Computed values

According to r2SCAN, monoclinic La1 O4 Sb1 (C2/c) has an average volume per atom of 14.0 Å^3/atom.
At the vdW-DF-cx level, monoclinic Ba3 Ca1 O6 Pd2 (C2) shows an average volume per atom of 16.3 Å^3/atom.
At the rev-vdW-DF2 level, Al2B4N5P (R3) shows an average volume per atom of 11.1 Å^3/atom.
According to PET-OMAD-S (machine-learned potential), monoclinic Ba6 S2 Se3 (C2) has an average volume per atom of 36.5 Å^3/atom.
According to SevenNet-l3i5 (machine-learned potential), orthorhombic Ca1 O4 Sn1 Sr1 (Cmcm) has an average volume per atom of 14.8 Å^3/atom.
At the HSE06 level, monoclinic Ag2 Au6 Mn1 (C2/m) shows an average volume per atom of 17.4 Å^3/atom.
At the HSE06 level, TaV8Mo (C2/m) shows an average volume per atom of 13.8 Å^3/atom.
At the PET-OMat-S (machine-learned potential) level, Cs3KIn6 (I-4m2) shows an average volume per atom of 42.8 Å^3/atom.
At the non-SCC DFTB (tight binding) level, SiC (Cm) (remark: doubtful: it relaxed to a cell whose proportions differ from the given one's by over 8%) shows an average volume per atom of 12.1 Å^3/atom. As measured, SiC (R3m) has a volume of 10.33 Å³/atom (diffraction).
According to PBEsol, orthorhombic B4 W1 (Immm) has an average volume per atom of 8.4 Å^3/atom. In the lab, B4 W1 (P63/mmc) shows a volume of 7.42 Å³/atom (diffraction).
According to PBEsol, monoclinic Ni1 Pt3 Rh1 (Cm) has an average volume per atom of 13.9 Å^3/atom.
At the MACE-MPA-0 (machine-learned potential) level, Hf3ZrN4O2 (Amm2) shows an average volume per atom of 17.7 Å^3/atom.
According to r2SCAN, tetragonal Co2 In1 Ti2 (P4/mbm) has an average volume per atom of 14.4 Å^3/atom.
At the PET-OMat-S+D3(BJ) (machine-learned potential) level, orthorhombic Cu1 S1 Sr1 Te2 Y1 (Cmcm) shows an average volume per atom of 25.3 Å^3/atom.
According to SevenNet-0 (machine-learned potential), Ba2Sc2O2Te3 (C2/m) has an average volume per atom of 27.0 Å^3/atom.
At the MACE-MPA-0 (machine-learned potential) level, tetragonal Ba3 Hf2 O7 (I4/mmm) shows an average volume per atom of 16.2 Å^3/atom.
According to MACE-MPA-0 (machine-learned potential), cubic ZnO<sub>2</sub> has an average volume per atom of 10.3 Å^3/atom.
At the r2SCAN level, cubic Mo1 W1 (Fd-3m) shows an average volume per atom of 15.8 Å^3/atom.
According to PBEsol, orthorhombic Hf2 Nb1 O8 Ta1 (Cmm2) has an average volume per atom of 12.1 Å^3/atom.
According to HSE06, tetragonal Ni1 Zr8 (I4/mmm) has an average volume per atom of 21.4 Å^3/atom.
At the PET-OMat-S (machine-learned potential) level, orthorhombic Ni1 Pd3 Zn2 (Cmmm) shows an average volume per atom of 14.0 Å^3/atom.
At the PBEsol level, orthorhombic Bi2 S2 Se1 (Immm) shows an average volume per atom of 29.4 Å^3/atom.
According to r2SCAN+D3(BJ), rhombohedral In1 Sb2 Se1 (R3m) has an average volume per atom of 28.6 Å^3/atom.
According to HSE06, monoclinic Na2 Sc1 Se4 Y1 (P2/m) has an average volume per atom of 24.3 Å^3/atom.
At the PBEsol level, tetragonal La4 O1 Zn2 (I4/mmm) shows an average volume per atom of 25.8 Å^3/atom.
According to MACE-MPA-0 (machine-learned potential), monoclinic O6 Sb1 Sr2 Y1 (P2<sub>1</sub>/c) has an average volume per atom of 14.5 Å^3/atom.
According to PBEsol, rhombohedral Ca1 Cd1 O6 Te1 Zn1 (R3) has an average volume per atom of 12.5 Å^3/atom.
According to rVV10, monoclinic Hf3 Se10 Ti1 Zr1 (Cm) has an average volume per atom of 25.2 Å^3/atom.
According to PET-OMat-S (machine-learned potential), hexagonal Au2 Cu1 (P-62m) has an average volume per atom of 16.0 Å^3/atom.
At the r2SCAN+rVV10 level, hexagonal Se2 Zr1 (P6<sub>3</sub>mc) shows an average volume per atom of 26.1 Å^3/atom.
At the PBEsol level, Zr4PdPt3In8 (I4/mmm) shows an average volume per atom of 19.3 Å^3/atom.
According to SevenNet-0 (machine-learned potential), orthorhombic Al4 As1 Ga1 P4 (Imm2) has an average volume per atom of 21.3 Å^3/atom.